crystal & space group & system & theory & Tm [K] & lab value \\
\hline
B20 cobalt monosilicide & P2₁3, cubic & at 8 GPa & r2SCAN & 2238 & CoSi (B20, P213) at ambient pressure: melting point = 1460 °C \\
orthorhombic cobalt monoboride & Pnma, orthorhombic & at 2.5 GPa & r2SCAN & 1906 & CoB (Pnma) at ambient pressure: melting point = 1733 K \\
rock salt calcium oxide & Fm3̄m, cubic & at 4 GPa & r2SCAN & 3415 & CaO (lime, Fm-3m) at ambient pressure: melting point = 2927 °C \\
rock-salt NaCl & Fm-3m & - & r2SCAN & 1060 & melting point = 1074 K (NaCl type) \\